antifluorite dilithium oxide(111) surface, d_slab = 13.4 Å; HSE06@PBE; computed E_gap: 4.32 eV; vs measured: bulk Li2O (Fm-3m): band gap = 8.0 eV (single crystal)
scandium(III) nitride, (001)-oriented slab, ~9 Å thick; DFT (LDA); E_vac − EF: 3.67 eV
Hg2SSe(11-20) surface [#156], d_slab = 4.3 Å; DFT-PBEsol; IP: 5.54 eV
lithium bisulfide [#26], point defect V_S^{×} (site 1 of 2), pure-element reservoirs, 24-atom supercell; DFT-r2SCAN; defect formation enthalpy ΔHf: 2.56 eV
δ-titanium(III) nitride; DFT-PBE; electronic density of states near the Fermi level (within about 0.2 eV): 0.409 states/eV per atom; avg. Fermi velocity vF: 7.205 10⁵ m/s
AlInTe3 [#148]; PBE+D3 (remark: doubtful); electronic density of states near the Fermi level (within about 0.4 eV): 0.075 states/eV per atom
Hf2P2S [#164]; HSE06@PBE; computed direct band gap: 1.207 eV
AlGa2PAs2 [#156]; DFT-PBEsol; harmonic mean of the directional hole effective masses: 0.144 m₀; VRH shear modulus G: 44.49 GPa; E_Hill: 111.5 GPa; c11: 143.6 GPa; c12: 46.34 GPa
alpha-MoSi2 [I4/mmm]; DFT-PBE (remark: doubtful: it includes the strain energy of another functional's geometry); ΔEf: -0.49 eV per atom; vs measured: formation enthalpy = -137 kJ/mol (give or take 0.016, at 298 K, by combustion calorimetry)
SnSi2Ge3(100) surface [#119], slab thickness 4.0 Å, H-passivated; DFT-PBEsol; slab thickness between the outermost non-H nuclei: 2.129 angstrom; shortest distance between non-H atoms: 2.376 angstrom
rock-salt NaBr [Fm-3m], (110) surface, 4.3 Å film; PET-MAD-S 1.6 (machine-learned potential); E_surf: 0.29 J m-2; vs measured: NaBr (Fm-3m): surface energy = 0.178 J/m² ((001) face, extrapolated to 0 K, cleavage or contact angle)
L12 MnNi3 [Pm-3m], (111) surface, 8.1 Å film; DFT-PBEsol; electronic density of states near the Fermi level (within about 0.2 eV): 1.172 states/eV per atom; spin polarization P close to the Fermi level: -17.43 %; maximum local spin moment: 3.420 μ_B
GaInS3(11-20) surface [#161], d_slab = 6.4 Å; HSE06@PBE; computed direct band gap: 2.040 eV; vs measured: bulk GaInS3 (P61): band gap = 2.73 eV (imaging spectroscopic ellipsometry)
CoAs2 [P21/c], (010) surface, 5.8 Å film; DFT-PBEsol; IP: 4.91 eV
NiCoFe2B2(110) surface [#42], d_slab = 3.5 Å; DFT (LDA); electronic density of states near the Fermi level (within about 0.2 eV): 0.971 states/eV per atom; spin polarization P close to the Fermi level: -47.90 %
Pt2Hf2S7Se [#1], point defect V_S^{×} (site 3 of 7), pure-element reservoirs, 24-atom supercell; PBE+D3(BJ); defect formation enthalpy ΔHf: 1.94 eV
MgS, (001) film, about 10 Å thick, with Zn for the outermost Mg; HSE06@PBE; computed direct band gap: 2.568 eV
SrCo2P2 [I4/mmm], (101) surface, 10.6 Å film; PET-OMat-S (machine-learned potential); E_surf: 1.05 J m-2
Mg3As2P4 [#215]; DFT-PBEsol; electronic density of states near the Fermi level (within about 0.4 eV): 0.284 states/eV per atom
Al2NiRh [#123]; DFT-PBEsol; lattice parameter a: 2.930 angstrom; c: 5.811 angstrom; ρ: 7.173 g/cc; mean distance to the closest neighbouring atom: 2.513 angstrom; smallest interatomic separation: 2.496 angstrom
HgPbS2(11-20) surface [#160], d_slab = 4.1 Å; DFT-r2SCAN; mean distance to the closest neighbouring atom: 2.437 angstrom; slab thickness d between the centres of the outermost atoms: 2.291 angstrom; smallest interatomic separation: 2.351 angstrom
Fe4NiCo3 [#229]; DFT-PBE; lattice parameter a: 5.691 angstrom
W2NbSi6(001) surface [#69], d_slab = 13.7 Å; DFT-PBE; E_vac − EF: 4.54 eV
NaCl-type thorium monoantimonide; DFT-PBEsol; electronic density of states near the Fermi level (within about 0.2 eV): 0.732 states/eV per atom; avg. Fermi velocity vF: 6.032 10⁵ m/s